formula & space group & case & functional & remark & result & expt. \\
\hline
BN & No. 216 & - & rVV10 & - & isotropic average of the lattice thermal conductivity tensor at room temperature 712.3 W m-1 K-1; mean phonon thermal conductivity κ_ph at room temperature, excluding phonon-isotope scattering 1530 W m-1 K-1 & thermal conductivity 7.4 W/(cm K) (zinc blende, 300 K, highest experimentally achieved) \\
NbC & P-6m2 & - & HSE06 & - & average volume per atom 11.4 Å³/atom & NbC (Fm-3m): volume 11.16 Å³/atom (diffraction) \\
AuTi₃ & No. 123 & - & HSE06 & - & density of states within about 0.2 eV of the Fermi energy 0.560 states/eV per atom; average Fermi velocity 2.933 10⁵ m/s & - \\
MoAs & P-6m2 & - & LDA & - & softest optical mode frequency at q = 0 (negative if unstable) 293.0 cm⁻¹ & - \\
TiSiO₄ & No. 119 & - & PBEsol & - & average volume per atom 10.0 Å³/atom & - \\
Mg2Ta2O7 & C2/m & - & HSEsol & - & average volume per atom 13.3 Å³/atom & - \\
BaMgAu & P-6m2 & - & LDA & - & E_form -0.49 eV per atom & - \\
BiTaO₅ & No. 85 & - & PBEsol & doubtful: the cell is unstable against strain in DFT & C11 29.27 GPa; C12 76.39 GPa; C13 39.97 GPa; C33 309.1 GPa; C44 -24.79 GPa & - \\
IrCuGa4 & P4/mmm & - & HSE06 & - & average volume per atom 16.7 Å³/atom & - \\
NbInTlKTe₄ & No. 23 & - & r2SCAN & - & average volume per atom 36.9 Å³/atom & - \\
GeSiO4 & Cmmm & at 9 GPa & GLLB-SC & - & calculated direct band gap 5.994 eV & - \\
Sc₂CsRbS₄ & No. 187 & - & r2SCAN & - & total (electronic + ionic) dielectric constant 13.4 & - \\
Al₃Ga₂N₅ & No. 44 & at 10 GPa & r2SCAN & - & longest center-to-vertex distance in the N coordination polyhedron 1.933 Å; change in cell volume -4.328 % & - \\
NbLaSe₄ & No. 88 & - & TM & - & effective mass of electrons 1.55 m_0 & - \\
LaAuO₂ & No. 11 & - & HSE06 & - & E_form -2.26 eV per atom & - \\
PtLaSiN & No. 129 & - & PBEsol & - & calculated energy gap 0.00 eV & - \\
Al₄CuMo & No. 139 & - & PET-MAD-S 1.6 (machine-learned potential) & without LO-TO splitting & highest optical phonon frequency at Γ 380 cm⁻¹ & - \\
Hf3ZrBi2P2 & P3m1 & - & HSE06 & - & E_form -1.00 eV per atom & - \\
MgP₂O₆ & No. 12 & - & PBEsol & - & softest optical mode frequency at q = 0 (negative if unstable) -245.5 cm⁻¹; one-third of the trace of the high-frequency dielectric tensor 2.814; orientationally averaged refractive index in the long-wavelength limit 1.678 & MgP2O6 (amorphous): refractive index 1.4974 (at 546.1 nm) \\
Sn3Ge2SiN8 & R3m & - & PBEsol & - & effective mass of electrons 0.21 m_0 & - \\
Sc2PdAg & P4/mmm & - & PBEsol & - & C13 92.65 GPa; C33 128.4 GPa; C44 44.01 GPa; isotropic Poisson ratio (VRH) 0.362; longitudinal sound speed in the polycrystalline material 4.646 km s⁻¹; transverse sound velocity v_t of the polycrystalline aggregate 2.162 km s⁻¹ & - \\
In₅NP₂As₂ & No. 160 & (0001) plane strained biaxially by -2.4% & r2SCAN+SOC & - & strain energy E_s 12.64 meV/atom; average of the two in-plane principal stresses (tension taken as positive) -3.526 GPa & - \\
VMgI₄ & No. 166 & ε = +3.6% along [112̄0], all other strain components zero & r2SCAN+rVV10 & - & net spin moment 0.50 μB per atom & - \\
B3 BeS & - & - & RPA@r2SCAN & - & E − E_WZ -5.21 meV/atom & - \\
Au₃RhHf₂ & No. 99 & +0.5% [110] uniaxial strain & r2SCAN & - & density of states within about 0.2 eV of the Fermi energy 0.410 states/eV per atom; strain energy E_s 0.327 meV/atom; σ_uniaxial (tensile > 0) 1.256 GPa & - \\
CuK₅Sb₂ & No. 166 & - & r2SCAN & without LO-TO splitting & highest optical phonon frequency at Γ 243 cm⁻¹ & - \\
MoSe₂ & No. 187 & - & r2SCAN+rVV10 & - & softest optical mode frequency at q = 0 (negative if unstable) 167.5 cm⁻¹ & - \\
NiInO₂ & No. 12 & - & PBEsol+DMFT & - & maximum long-time d-shell magnetic moment in the paramagnetic phase 1.040 Bohr magnetons; highest instantaneous on-site magnetic moment of the d electrons 1.521 Bohr magnetons; quasiparticle mass renormalisation 3.172 & - \\
CdCu₂GeS₂Se₂ & No. 42 & (001) plane strained biaxially by -1.2% & r2SCAN & - & softest optical mode frequency at q = 0 (negative if unstable) 52.43 cm⁻¹ & - \\
V₂ZnO₆ & No. 5 & - & MACE-MPA-0 (machine-learned potential) & doubtful & average volume per atom 14.9 Å³/atom & - \\
KNbS2 & P-6m2 & - & GW (G0W0@HSE06) & - & calculated energy gap 1.35 eV & - \\
Hg3Mg3S5Te & P3m1 & - & MACE-MPA-0 (machine-learned potential) & - & C44 12.36 GPa; isotropic Poisson ratio (VRH) 0.363; longitudinal sound speed in the polycrystalline material 3.616 km s⁻¹; transverse sound velocity v_t of the polycrystalline aggregate 1.678 km s⁻¹; Debye temperature from elastic constants 188.6 K & - \\